Computed values

- Ni3Ag3Ga2 intermetallic in Pmmm, No. 47: DFT-r2SCAN bulk elastic modulus 144 GPa
- GaBN2 in R3m, No. 160: optB88-vdW bulk elastic modulus 225 GPa
- Nb4CrMoB4 in P4/m, on the lattice of Nb4CrCuB4: DFT-HSE06 bulk elastic modulus 320 GPa
- Pt3SiGe4 in Pm, No. 6: DFT-r2SCAN bulk elastic modulus 125 GPa
- TaFe4Hg in F-43m, on the lattice of TaFe4Zn: MACE-MPA-0 (machine-learned potential) bulk elastic modulus 286 GPa
- Pt3Ag5 in P4/mmm: DFT-PBEsol bulk elastic modulus 165 GPa
- SrAuAl in Pnma: MACE-MPA-0 (machine-learned potential) bulk elastic modulus 47 GPa
- Nb2CuCS2 in P3m1, No. 156: DFT-r2SCAN bulk elastic modulus 165 GPa
- CaPtAl2 intermetallic in Cmcm, No. 63: PET-OMat-S (machine-learned potential) bulk elastic modulus 64 GPa
- cadmium selenide in P6_3/mmc, No. 194, started as NiAs type: r2SCAN+D3(BJ) bulk elastic modulus 73 GPa [lab value: CdSe (P63mc): bulk modulus 53 GPa]
- MoMnIrGe in F-43m: PET-OMat-S (machine-learned potential) bulk elastic modulus 219 GPa
- ordered TiTa0.5Nb0.5Co6 in P4/mmm, No. 123: SevenNet-0 (machine-learned potential) bulk elastic modulus 196 GPa
- TaNbPt3 intermetallic in P4mm, No. 99: PET-OMat-S (machine-learned potential) bulk elastic modulus 225 GPa
- copper aluminum disulfide in P4_2/m, No. 84: WC (remark: doubtful: it relaxed to a cell whose proportions differ from the given one's by over 8%) bulk elastic modulus 21 GPa [lab value: CuAlS2 (I-42d): bulk modulus 99 GPa (300 K, X-ray diffraction under pressure)]
- Be2CuGaTe4 in I-42m: DFT-PBEsol bulk elastic modulus 58 GPa
- Sc6In2CN in P4/mmm: DFT-PBEsol bulk elastic modulus 110 GPa
- beryllium cadmium sulfide (Be3CdS4) in P-43m, No. 215: DFT-r2SCAN bulk elastic modulus 86 GPa
- C28F14O6 in P2_1/c, No. 14: rVV10 bulk elastic modulus 11 GPa
- magnesium metaborate in I4/m, No. 87: DFT-PBEsol bulk elastic modulus 59 GPa
- C16H22Br6F2As2Sn in P-1, No. 2: r2SCAN+D3(BJ) bulk elastic modulus 9 GPa
- AgTl5 intermetallic in I4/mcm, No. 140: DFT-r2SCAN bulk elastic modulus 33 GPa
- ordered Ti4FeIn0.5Ga2.5 in I4/mmm, No. 139: PET-OMat-S (machine-learned potential) (remark: doubtful: the cell is unstable against strain in DFT) bulk elastic modulus 119 GPa
- Ru4Ni5 intermetallic in I4/mmm, No. 139, on the lattice of Ru4Ir5: SevenNet-l3i5 (machine-learned potential) bulk elastic modulus 95 GPa
- hafnium nickel oxide (Hf3NiO) in Cmcm, No. 63, on the lattice of Hf3NiN: PET-OMAD-S (machine-learned potential) bulk elastic modulus 156 GPa